First-principles data

| Crystal | Symmetry | System | Method | Remark | Result | measured |
|---|---|---|---|---|---|---|
| W2Nb2S7Se | Pm | - | PBE+D3(BJ) | - | volume per atom 18 Å³ per atom | - |
| Mn2Fe5Co | Amm2 | - | PET-OMat-S (machine-learned potential) | - | volume per atom 11 Å³ per atom | - |
| HfWO5 | Pmn21 | -1% biaxial strain in the (100) plane | GGA-PBE | - | volume per atom 14 Å³ per atom | - |
| MnNiCl2Br2 | C2/m | - | LDA | - | volume per atom 20 Å³ per atom | - |
| CaIrO3-type Ga2O3 | - | - | GGA-PBE | doubtful: it includes the strain energy of another functional's geometry | heat of formation -1.5 eV atom⁻¹ | Ga2O3 (C2/m): formation enthalpy = -256 kcal/mol, or -2.22 eV/atom |
| Ge2SbGaS5 | P3m1 | - | LAK | doubtful: the gap is so narrow that the bands may be inverted | me* 0.28 m₀ | - |
| MnFe | Pm-3m | - | optB86b-vdW | - | volume per atom 11 Å³ per atom | - |
| TiO2 | P3221 | uniaxial strain ∥ [1-100]: +1.6% | GFN1-xTB (tight binding) | doubtful | hole effective mass mh* harmonically averaged over directions 2.651 m₀ | unstrained TiO2 (anatase, I41/amd): hole mass = 0.8 m_e |
| Mn3AgN | P-4m2 | - | GGA-PBEsol | doubtful: it includes the strain energy of another functional's geometry | heat of formation -0.1 eV atom⁻¹ | - |
| Ni8Ge3Si | P-6m2 | - | r²SCAN | - | density of states within about 0.4 eV of the Fermi energy 0.527 states/eV per atom | - |
| Al4Te2SeS | P3m1 | - | PBE+D3(BJ) | without LO-TO splitting | highest-frequency Γ mode without LO–TO splitting 457 cm^-1 | - |
| MoSSe | - | 2D sheet | HSEsol | - | computed energy gap 2.0 eV | - |
| AgInSi | I4mm | - | GGA-PBE | - | density of states within about 0.2 eV of the Fermi energy 0.424 states/eV per atom; avg. Fermi velocity vF 10.09 10⁵ m/s | - |
| Ti3Zn | Pm-3m | - | r²SCAN | - | DOS at EF 1.068 states/eV per atom; avg. Fermi velocity vF 1.959 10⁵ m/s | - |
| VHfSiN | R3m | - | PET-MAD-S 1.6 (machine-learned potential) | without LO-TO splitting | highest-frequency Γ mode without LO–TO splitting 566 cm^-1 | - |
| tetragonal HfO2 | - | - | GGA-PBE | - | volume per atom 11 Å³ per atom | HfO2 (P21/c): volume = 11.53 Å³/atom (diffraction) |
| CoAg2Cu2 | R3m | - | r²SCAN | - | total magnetic moment per atom 0.4 μB per atom | - |
| TaSi5Ge6 | C2 | - | PET-OMAD-S (machine-learned potential) | - | G_VRH 27.05 GPa; Young's modulus (Voigt–Reuss–Hill average) 72.53 GPa; Hill-averaged Poisson ratio 0.341; aggregate compressional wave velocity VP 4.850 km/s; isotropic aggregate VS 2.384 km/s; ΘD (elastic) 284.4 K | - |
| ordered Zr0.5Ti0.5Ir2 | F-43m | - | r²SCAN | - | density of states within about 0.2 eV of the Fermi energy 1.030 states/eV per atom | - |
| LaLuO3 | P21/m | +1.2% biaxial strain in the (100) plane | GGA-PBEsol | - | volume per atom 14 Å³ per atom | - |
| NbP | P-6m2 | - | PET-MAD-S 1.6 (machine-learned potential) | - | G_VRH 112.7 GPa; Young's modulus (Voigt–Reuss–Hill average) 276.7 GPa; total-energy difference E − E_I41md -7.01 meV per atom; Hill-averaged Poisson ratio 0.227; aggregate compressional wave velocity VP 7.041 km/s; isotropic aggregate VS 4.184 km/s | - |
| TaMoN | P3m1 | - | GGA-PBEsol | - | volume per atom 13 Å³ per atom | TaMoN (P4/nmm): volume = 12.34 Å³/atom (diffraction) |
| HgZn3S2Te2 | P3m1 | -2% biaxial strain in the (0001) plane | GGA-PBEsol | - | volume per atom 24 Å³ per atom | - |
| AgYS2 | R-3m | - | GGA-PBE | - | volume per atom 22 Å³ per atom | - |